First-principles data

- scandium iron nitride Sc3FeN (space group #221): r2SCAN meta-GGA volume 16.9 Å³/atom
- sodium iron hydride Na2FeH4 (space group #139): rMS-RPBEl (remark: doubtful: the cell isn't fully relaxed) formation energy -0.06 eV/atom
- Al7P6Sb (space group #8), under 0.5 GPa pressure: r2SCAN meta-GGA longest distance from Sb to its first shell of neighbours 2.618 Å, change in volume -0.584 %
- SrGa2P2 (space group P63/mmc): r2SCAN meta-GGA electron effective mass 0.33 m_e
- PbAs2O2F8 (space group #2): rev-vdW-DF2 density 4.606 g/cm³, mean distance to the nearest neighbour 1.792 Å, lattice constant a 5.710 Å, lattice constant b 5.838 Å, lattice constant c 6.215 Å, mean distance from the As site to its first shell of neighbours 1.653 Å
- TlCrF6 (space group R-3): TASK theoretical band gap 1.75 eV
- ordered W0.5Mo0.5Pd2 (space group #123), +3% shear, axes [001] and [110]: r2SCAN meta-GGA reflectance at 589 nm 62.74 %, refractive index at 589 nm 2.384, extinction coefficient at 589 nm 3.760, refractive index at 193 nm 1.073, extinction coefficient at 193 nm 2.419
- copper molybdate (space group #63), +2.4% strain along the [100] axis, no transverse cell relaxation: HLE16 theoretical band gap 0.34 eV
- MnPd5As (space group P4/mmm): r2SCAN meta-GGA (remark: not the ground state) theoretical band gap 0.00 eV
- Al6N5As (space group R3), +0.5% biaxial strain in the (0001) plane: HSE06 hybrid DFT theoretical band gap 3.17 eV
- BiZnMgSbN4 (space group #7), (001) in-plane biaxial strain of +1%: PET-OMat-S (machine-learned potential) energy relative to the unstrained cell 0.500 meV/atom, mean in-plane stress, positive in tension 0.511 GPa
- niobium iridium silicide NbIrSi (space group #216): DFT (PBEsol) formation energy -0.72 eV/atom
- calcite-type cadmium carbonate: DFT (PBEsol) (remark: without LO-TO splitting) highest zone-center phonon 1389 cm-1 [measured: highest zone-centre phonon 1393 cm⁻¹ (powder, Raman at ambient conditions)]
- intermetallic Cd3PtAu2 (space group #123): HSE06 hybrid DFT density of states within about 0.2 eV of the Fermi level 0.243 states/eV per atom
- AlGa4N2P3 (space group #160): r2SCAN meta-GGA formation energy -0.45 eV/atom
- VPtGa (space group P63/mmc): PET-OMat-S (machine-learned potential) (remark: not the ground state; without LO-TO splitting) highest zone-center phonon 225 cm-1